Simulation summary

1. triclinic ordered AlAs0.5Sb0.5 (P1), As_Sb[0] center (site 3 of 3), 24-atom cell, from the pure elements: LDA (remark: doubtful: it includes the strain energy of another functional's geometry) defect formation energy -0.69 eV
2. Nb4CN3 (Cmmm), B substituting for N (site 2 of 2), 8.33% B: GGA-PBEsol cell parameter a 6.234 angstrom, cell length b 8.842 angstrom, lattice constant c 3.120 angstrom, ⟨d⟩ from the doped site to its 6 NNs 2.220 angstrom, atomic volume change ΔΩ/Ω0 0.916 %
3. Hg3O2Cl2 (P21/c): GGA-PBE calculated VBM–CBM gap 0.36 eV
4. SnCuO2 (P4mm), sheet, 1 layer: PBE+D3(BJ) (remark: doubtful) near-Fermi-level density of states (DOS, window half-width ≈ 0.2 eV) 0.255 states/eV per atom
5. trigonal LN: GGA-PBE cell parameter a 5.186 angstrom, lattice constant c 14.00 angstrom, density 4.517 g/cc, mean distance to the closest neighbouring atom 1.924 angstrom, shortest interatomic distance 1.885 angstrom; vs lab value: a = 5.148 Å (trigonal, single crystal), density 4700 kg/m³ (single crystal, trigonal 3m)
6. Si2CGe (R3m): PET-OMat-S (machine-learned potential) volume per atom 15.3 A^3/atom
7. orthorhombic ordered Mg0.25Zn0.25Cd0.5O (Amm2): SevenNet-l3i5 (machine-learned potential) Voigt–Reuss–Hill shear modulus 28.60 GPa, Hill-averaged Young's modulus 78.77 GPa, highest phonon frequency at q = 0 for the cell used in the calculation 490.8 cm-1, energy relative to the composition-weighted average of MgZn3O4 and MgCd3O4 in their Amm2 forms 3.616 meV/atom, νH 0.377, vL (polycrystal) 5.184 km s⁻¹
8. WMoO4 (Cm), sheet, 2 layers: r²SCAN+D3(BJ) cleavage energy Ecl 0.45 J/m²
9. scandium aluminum nitride (Sc2AlN3), (10-10)-oriented film, about 8 Å thick ({211} on the underlying cubic axes), with Lu for the outermost Sc: r²SCAN+rVV10 electron affinity 2.88 eV
10. zinc-blende AlAs (F-43m), neutral Al-on-As antisite, 54-atom cell: GGA-PBEsol maximum site-projected spin moment 0.162 μ_B
11. orthorhombic CuSO4 (copper sulphate) (Cmcm): GGA-PBEsol volume per atom 11.0 A^3/atom; vs lab value: CuSO4 (Pnma): volume 11.36 Å³/atom (diffraction)
12. Al2O3 (R-3), neutral Al vacancy (site 3 of 3), 40-atom cell: GGA-PBE net spin magnetization integrated over the cell 2.999 μ_B, maximum site-projected spin moment 0.429 μ_B
13. triclinic ordered Mg0.5Cd0.25Zn0.25O (P1), V_O[0] center (site 8 of 8), 32-atom cell: GGA-PBE mean radial shift ⟨Δr⟩ of the defect's first neighbours (negative if inward) -0.004 angstrom, largest host-atom relaxation distance 0.340 angstrom
14. 3R-tungsten disulphide, nanosheet, 2 layers: r²SCAN+rVV10 (remark: doubtful) electron affinity 3.99 eV
15. monoclinic ordered Sn0.5Ge1.5SiN4 (Pm), Ga_Ge center (site 2 of 3), 1 in 6: GGA-PBE cell parameter a 7.915 angstrom, cell length b 3.109 angstrom, lattice constant c 8.114 angstrom, ⟨d⟩ from the doped site to its 4 NNs 1.891 angstrom, atomic volume change ΔΩ/Ω0 0.648 %
16. monoclinic ordered Sn0.5Ge0.5O2 (P2/c), (0 0 1) face, 10.1 Å film: GGA-PBE electron affinity 6.63 eV